{"compound": "α-quartz SiO2", "space_group": "P3221", "method": "DFT-r2SCAN", "mean atomic volume [A^3/atom]": 12.6, "experiment": "volume = 12.56 Å³/atom (diffraction)"}
{"compound": "Er2OsIr", "space_group": "P4/mmm", "method": "DFT-r2SCAN", "mean atomic volume [A^3/atom]": 19.0}
{"compound": "NaTa₂Mo₂C₄F", "space_group": "P4/nmm, no. 129", "method": "DFT-r2SCAN", "mean atomic volume [A^3/atom]": 11.1}
{"compound": "Mg₂Ir₂B", "space_group": "Immm, no. 71", "method": "DFT-PBEsol", "mean atomic volume [A^3/atom]": 14.3}
{"compound": "Mg₄Zn₄TeS₇", "space_group": "P4̄m2, no. 115", "method": "DFT-r2SCAN", "mean atomic volume [A^3/atom]": 22.2}
{"compound": "Cr₃Si", "space_group": "Pm3̄n, no. 223", "system": "spin-unpolarized", "method": "DFT-r2SCAN", "mean atomic volume [A^3/atom]": 11.2, "experiment": "Cr3Si (Pm-3n): volume = 11.81 Å³/atom (diffraction)"}
{"compound": "NaLa₂CuGa₂Ta₂O₁₂", "space_group": "P4₂/n, no. 86", "method": "DFT-r2SCAN", "mean atomic volume [A^3/atom]": 11.7}
{"compound": "MgNb₄N₃", "space_group": "R3̄m, no. 166", "method": "DFT-r2SCAN", "mean atomic volume [A^3/atom]": 12.8}
{"compound": "Li₂SrSiO₄", "space_group": "I4̄2m, no. 121", "method": "DFT-r2SCAN", "mean atomic volume [A^3/atom]": 11.1}
{"compound": "Ta₈Ni₇B₆", "space_group": "R3̄, no. 148", "method": "DFT-r2SCAN", "mean atomic volume [A^3/atom]": 12.1}
{"compound": "Ta₃NiB₅", "space_group": "P6̄2c, no. 190", "method": "DFT-r2SCAN", "mean atomic volume [A^3/atom]": 9.8}
{"compound": "CaY₃Si₈", "space_group": "P4̄m2, no. 115", "method": "DFT-r2SCAN", "mean atomic volume [A^3/atom]": 19.7}
{"compound": "Ca4SnSb3", "space_group": "P3m1", "method": "DFT-r2SCAN", "mean atomic volume [A^3/atom]": 32.6}
{"compound": "Bi₂Re₃O₁₂", "space_group": "Aea2, no. 41", "method": "DFT-r2SCAN", "mean atomic volume [A^3/atom]": 13.1}
{"compound": "Sc3MgN", "space_group": "Pm-3m", "method": "DFT-r2SCAN", "mean atomic volume [A^3/atom]": 18.4}
{"compound": "TaNbN₂", "space_group": "P6̄m2, no. 187", "method": "DFT-r2SCAN", "mean atomic volume [A^3/atom]": 10.8}
{"compound": "Pt3InSn", "space_group": "R-3m", "method": "DFT-r2SCAN", "mean atomic volume [A^3/atom]": 19.1}
{"compound": "WB", "space_group": "Fm3̄m, no. 225", "method": "DFT-r2SCAN", "mean atomic volume [A^3/atom]": 11.0, "experiment": "WB (I41/amd): volume = 10.27 Å³/atom (diffraction)"}
{"compound": "Ta3N", "space_group": "C2221", "method": "DFT-r2SCAN", "mean atomic volume [A^3/atom]": 14.8}
{"compound": "Ti10Sn2N5", "space_group": "I4/mmm", "method": "DFT-r2SCAN", "mean atomic volume [A^3/atom]": 13.2}
{"compound": "Sc₃N₂", "space_group": "R3̄m, no. 166", "method": "rev-vdW-DF2", "mean atomic volume [A^3/atom]": 14.1}
{"compound": "tetragonal WO₃", "space_group": "P4/nmm, no. 129", "method": "DFT-r2SCAN", "mean atomic volume [A^3/atom]": 13.9, "experiment": "volume = 13.83 Å³/atom (diffraction)"}
{"compound": "NaB₇C₂", "space_group": "P4/mmm, no. 123", "method": "r2SCAN+rVV10", "mean atomic volume [A^3/atom]": 9.8}
{"compound": "GeSi₄C₅", "space_group": "Cmc2₁, no. 36", "method": "r2SCAN+rVV10", "mean atomic volume [A^3/atom]": 10.6}
{"compound": "Ti₄Ta₉V₅Ge₆C₁₂", "space_group": "P3m1, no. 156", "method": "DFT-r2SCAN", "mean atomic volume [A^3/atom]": 12.3}
{"compound": "TaVCr", "space_group": "Cmcm, no. 63", "method": "DFT-PBEsol", "mean atomic volume [A^3/atom]": 14.1}
{"compound": "SrAlSiN₃", "space_group": "Cc, no. 9", "method": "DFT-r2SCAN", "mean atomic volume [A^3/atom]": 12.2}
{"compound": "Zr₉Te₈", "space_group": "Imm2, no. 44", "method": "DFT-r2SCAN", "mean atomic volume [A^3/atom]": 24.4}
{"compound": "MgTi₂N₂", "space_group": "P3̄m1, no. 164", "method": "vdW-DF-cx", "mean atomic volume [A^3/atom]": 14.8}
{"compound": "Ir₄Zn₂GaAl", "space_group": "P4/mmm, no. 123", "method": "DFT-r2SCAN", "mean atomic volume [A^3/atom]": 13.5}
{"compound": "BeGeN₂", "space_group": "P4₁2₁2, no. 92", "method": "DFT-r2SCAN", "mean atomic volume [A^3/atom]": 9.6}
{"compound": "YNi2Si2", "space_group": "I4/mmm", "method": "DFT-r2SCAN", "mean atomic volume [A^3/atom]": 14.7}